First-principles data

Compound  Symmetry  System  Functional  Remark  Result  measured
NbO4Y  P2/c, #13  -  HSE06@PBE  -  calculated direct band gap 5.774 eV  NbO4Y (monoclinic fergusonite, C2/c): band gap 4.55 eV (powder, UV-vis diffuse reflectance)
NbO8V2W  P2/m, #10  under uniaxial strain of +2% in the [100] direction  PBE  -  volume per atom 11.1 A^3/atom  -
Ca2BiH  P-6m2  at 6 GPa  PBEsol  -  hole eff. mass (directional harmonic avg.) 0.871 m0  -
Cd2S3Zn  Imm2, #44  -  r2SCAN+rVV10  -  average electron effective mass 0.16 m0  -
Ni5Pd3  I4/mmm  +1% biaxial strain in the (001) plane  MEAM (force field)  -  energy relative to the unstrained structure 1.521 meV/atom; avg. in-plane stress (+ = tension) 1.893 GPa  -
NbSe8W3  Pmm2, #25  -  GFN1-xTB (tight binding)  without LO-TO splitting  highest Γ-point phonon frequency 303 cm⁻¹  -
S3SeSnTa  P3m1, #156  -  PBEsol  -  DOS within ~0.2 eV of EF 0.337 states/eV per atom  -
Ga2InScSe6  R3, #146  -  WC  -  hole eff. mass (directional harmonic avg.) 0.678 m0  -
GaAlP2  P3m1  +1% uniaxial strain along [0001], other dimensions held  PBE+D3(BJ)  -  hole eff. mass (directional harmonic avg.) 0.320 m0; energy relative to the unstrained structure 1.106 meV/atom; axial stress under uniaxial loading (tensile positive) 1.797 GPa  -
Fe2CoPt3Ni2  Pmmm  -  PW91  -  DOS within ~0.2 eV of EF 0.618 states/eV per atom; electron spin polarization in an energy window around EF -41.11 %; maximum atom-resolved spin moment 3.009 Bohr magnetons  -
AgCu2Al  F-43m  -  PET-OMat-S (machine-learned potential)  -  B0 116 GPa  -
Gd2Pd7Si3  P6/mmm, #191  -  PBE+U  -  formation energy from the elements -0.73 eV atom⁻¹  -
InAuCuSn  P3m1  -  PBEsol  -  ρ0λ within the basal plane 9.595 10⁻¹⁶ Ω m²; ρλ figure of merit for c-axis transport 13.03 10⁻¹⁶ Ω m²  -
cubic GeO3Ti  -  -  PBE  -  calculated band-gap energy 2.00 eV  -
NbSe3TeW  P3m1, #156  +2% biaxial strain parallel to (0001)  rev-vdW-DF2  -  DOS within ~0.2 eV of EF 0.517 states/eV per atom; energy relative to the unstrained structure 9.505 meV/atom; avg. in-plane stress (+ = tension) 3.419 GPa  -
Be2F6Zn  C222, #21  +2.4% biaxial strain parallel to (001)  HSE06@PBE  -  calculated band-gap energy 8.39 eV  -